First-principles data

MACE-MPA-0 (machine-learned potential) gives cerium nitride in No. 225 a volume of 16.1 Å³ per atom. In experiments on CeN (Fm-3m), the volume is 15.73 Å³/atom (diffraction).
DFT-PBEsol gives Cs2YBiS4 in P2/m a volume of 28.9 Å³ per atom.
r2SCAN-L predicts that Ti2MoRuN4 in No. 187 has a volume of 10.0 Å³ per atom.
DFT-PBEsol gives MnNi5 in P-62m (-0.75% biaxial strain in the (0001) plane) a volume of 10.5 Å³ per atom.
PET-OMat-S (machine-learned potential) predicts that Mg3Ni2PdGa3 in No. 174 (-1% [11-20] uniaxial strain) has a volume of 15.6 Å³ per atom.
hybrid DFT (HSE06) predicts that BaCaCuZn4Ge3 in No. 115 (+1.5% (001) biaxial strain) has a volume of 20.5 Å³ per atom.
hybrid DFT (HSE06) predicts that Ba2IrO4 in No. 139 (+0.8% (100) biaxial strain) has a volume of 15.2 Å³ per atom.
r2SCAN+rVV10+SOC gives BaAgCuBi2 in No. 129 a volume of 26.8 Å³ per atom.
DFT (r2SCAN) predicts that Li3BiO4 in I-43m has a volume of 10.2 Å³ per atom.
DFT (r2SCAN) gives In4AlN3As2 in No. 8 (-1% [010] uniaxial strain) a volume of 18.4 Å³ per atom.
vdW-DF gives HfPd2O6 in No. 162 a volume of 11.8 Å³ per atom.
MACE-MPA-0 (machine-learned potential) predicts that Ti2NbVO8 in No. 10 (+0.5% (001) biaxial strain) has a volume of 11.3 Å³ per atom.